Calculated properties

formula & symmetry & expt. & functional & volume [Å³/atom] \\
\hline
K2NaGaH6 & Fm-3m & - & HSE12s & 13.2 \\
orthorhombic Ti3Fe5RuSi3 & Imm2, #44 & - & rev-vdW-DF2 & 11.7 \\
orthorhombic Ag2SnTiTe4 & Fmm2, #42 & - & GGA-PBEsol & 32.3 \\
rhombohedral Sr2CaP2O8 & R-3m, #166 & - & MACE-MPA-0 (machine-learned potential) & 12.9 \\
orthorhombic IrNi5Zn6 & Cmmm, #65 & - & PET-OMat-S (machine-learned potential) & 12.4 \\
tetragonal indium orthovanadate & I41/a, #88 & InVO4 (Cmcm): volume 13.53 Å³/atom (diffraction) & SCAN & 10.9 \\
WMoS2Se2 & Pmc21 & - & PET-OMat-S+D3(BJ) (machine-learned potential) & 18.8 \\
Hf2Rh2Au & P4/mbm & - & GGA-PBEsol & 17.3 \\
monoclinic Sn3Ge2Si7 & Cm, #8 & - & GGA-PBEsol & 23.5 \\
monoclinic silicon(II) sulfide & C2/m, #12 & - & vdW-DF2 & 25.3 \\
tetragonal V5RhPt4 & P4/mmm, #123 & - & PET-OMAD-S (machine-learned potential) & 13.6 \\
La2Pd6P & R-3m & - & GGA-PBEsol & 18.0 \\